Computed values

[DFT (PBE)] CuNbO3 (copper niobium oxide) in R3c (remark: doubtful): calculated smallest direct gap = 0.896 eV; vs lab value: CuNbO3 (C2/m): smallest direct gap 2.09 eV (powder, diffuse reflectance)
[DFT (PBE)] Sr2PbTiO6 (strontium lead titanium oxide) in P4mm: hole conductivity effective mass (directional harmonic mean) = 1.477 mₑ
[PET-OMAD-S (machine-learned potential)] B2 ScAl in Pm-3m, +2.4% biaxial strain in the (001) plane, other dimensions held: ΔE vs. the undeformed cell = 9.969 meV per atom, avg. in-plane stress (+ = tension) = 3.396 GPa
[DFT (PBEsol)] bct Sn in I4/mmm, biaxial ε∥ = -2.4%, (110) plane (remark: doubtful): ΔE vs. the undeformed cell = 7.512 meV per atom
[vdW-DF-C09] Sc2AgSnN4 in P-6m2 (remark: doubtful: it includes the strain energy of another functional's geometry): enthalpy of formation = -0.8 eV atom⁻¹
[PET-OMat-S (machine-learned potential)] intermetallic NiZnSn2 in P-3m1 (remark: without LO-TO splitting): highest phonon wavenumber at q = 0 (without LO–TO splitting) = 222 cm^-1
[DFT (r2SCAN)] NaMn2InTe4 in I-42m, +4.5% uniaxial strain along [110], other dimensions held: calculated smallest direct gap = 2.008 eV
[PET-OMat-S (machine-learned potential)] Zr3N4 (zirconium nitride) in Fd-3m: mean atomic volume = 14 A^3/atom; vs lab value: Zr3N4 (I-43d): volume 10.94 Å³/atom (diffraction)
[GFN1-xTB (tight binding)] Al6P5As in P3m1: polycrystalline shear modulus in the Voigt-Reuss-Hill approximation = 35.64 GPa, VRH Young's modulus = 91.24 GPa, elastic constant C11 = 121.4 GPa, elastic constant C12 = 49.81 GPa, elastic constant C13 = 34.98 GPa, elastic constant C33 = 139.7 GPa
[PET-OMat-S (machine-learned potential)] HfTi3O8 (hafnium titanium oxide) in Cmmm, biaxial ε∥ = +4.5%, (010) plane: mean atomic volume = 12 A^3/atom
[PET-MAD-S 1.6 (machine-learned potential)] Pb2SnMg2S5 in R3m: elastic constant C44 = 43.33 GPa, polycrystalline Poisson's ratio ν (Hill average) = 0.267, longitudinal sound speed in the polycrystalline material = 4.441 km/s, aggregate shear-wave velocity VS = 2.504 km/s, θD^el = 293.1 K
[DFT (PBEsol)] MnVO2S2 in Pm, at 8 GPa: mean atomic volume = 12 A^3/atom
[SCAN] Sb2GaP3 in P3m1 (remark: doubtful: the gap is so narrow that the bands may be inverted): hole conductivity effective mass (directional harmonic mean) = 0.432 mₑ
[rev-vdW-DF2] MnCl2 (manganese chloride) in C2/m, biaxial ε∥ = -1.2%, (001) plane: mean atomic volume = 22 A^3/atom
[DFT (PBEsol)] AuCu3-type ScIn3 in Pm-3m, biaxial ε∥ = +2%, (001) plane: mean atomic volume = 23 A^3/atom; vs lab value: unstrained ScIn3 (Pm-3m): volume 22.18 Å³/atom (diffraction)
[DFT (PBEsol)] TaMoC2 in Pmm2, on the lattice of WMoC2: density of states within about 0.2 eV of the Fermi energy = 0.582 states/eV per atom, mean Fermi velocity ⟨vF⟩ = 3.945 10⁵ m/s
[vdW-DF-cx] In2O (indium oxide) in Pn-3m: density of states within about 0.2 eV of the Fermi energy = 0.564 states/eV per atom
[HSE06@PBE] Ga5AlN6 in P3m1, -3.6% biaxial strain in the (10-10) plane: calculated E_gap = 3.5 eV
[DFT (r2SCAN)] C1 Ca5 Mn4 O13 in Pm: calculated band gap on the k-point mesh, which may exceed the true gap (0 if below 0.1 eV) = 0.69 eV
[DFT (PBEsol)] LaCrGe3 (lanthanum chromium germanide) in P6_3/mmc, magnetic moments reversed on every other (0001) plane: net magnetic moment μ = 0.0 μ_B/atom; vs lab value: LaCrGe3 (hexagonal, P63/mmc): saturation moment per atom 0.25 μB
[DFT (r2SCAN)] SrAl2ZrO6 (strontium aluminum zirconium oxide) in I-42m: enthalpy of formation = -3.3 eV atom⁻¹
[DFT (r2SCAN)] Cu2ZnO4 in I41/a: calculated E_gap = 0.3 eV
[DFT (PBEsol)] Sc2GaAlO6 (scandium gallium aluminum oxide) in Cm: effective mass of electrons = 0.57 mₑ
[DFT (PBEsol)] rock-salt CdS in Fm-3m, biaxial ε∥ = +3%, (001) plane: mean atomic volume = 21 A^3/atom; vs lab value: unstrained CdS (F-43m): volume 24.81 Å³/atom (diffraction)
[DFT (PBE)] CdZnO2 in P3m1, +2% biaxial strain in the (0001) plane, other dimensions held: ΔE vs. the undeformed cell = 7.196 meV per atom, avg. in-plane stress (+ = tension) = 4.015 GPa
[TPSS] Cs2TiCl6 in Fm-3m, at 6 GPa: calculated E_gap = 2.3 eV; vs lab value: Cs2TiCl6 (Fm-3m): optical gap 2.54 eV (film, optical absorption onset)
[DFT (PBE)] Fe2OF3 in Pmn21 (remark: not the ground state): maximum site-projected spin moment = 3.972 Bohr magnetons
[AM05] LiZnN (lithium zinc nitride) in P4_2/mmc (remark: doubtful: it includes the strain energy of another functional's geometry): energy difference ΔE with respect to the F-43m ordered configuration = 101.1 meV per atom
[DFT (PBE)] Lu8Te (lutetium telluride) in P-62m: density of states within about 0.2 eV of the Fermi energy = 1.007 states/eV per atom
[PBE+D3] LiCdB2 (lithium cadmium boride) in P-6m2, at p = 6 GPa: density of states within about 0.2 eV of the Fermi energy = 0.183 states/eV per atom, mean Fermi velocity ⟨vF⟩ = 9.807 10⁵ m/s
[DFT (LDA)] MoCoGe (molybdenum cobalt germanide) in P-62m (remark: doubtful: it includes the strain energy of another functional's geometry): enthalpy of formation = -0.2 eV atom⁻¹
[MACE-MPA-0 (machine-learned potential)] InScSe3 (indium scandium selenide) in P6_3/mmc: polycrystalline shear modulus in the Voigt-Reuss-Hill approximation = 12.12 GPa, VRH Young's modulus = 33.80 GPa, elastic constant C11 = 76.18 GPa, elastic constant C12 = 68.81 GPa, elastic constant C13 = 24.63 GPa, elastic constant C33 = 95.47 GPa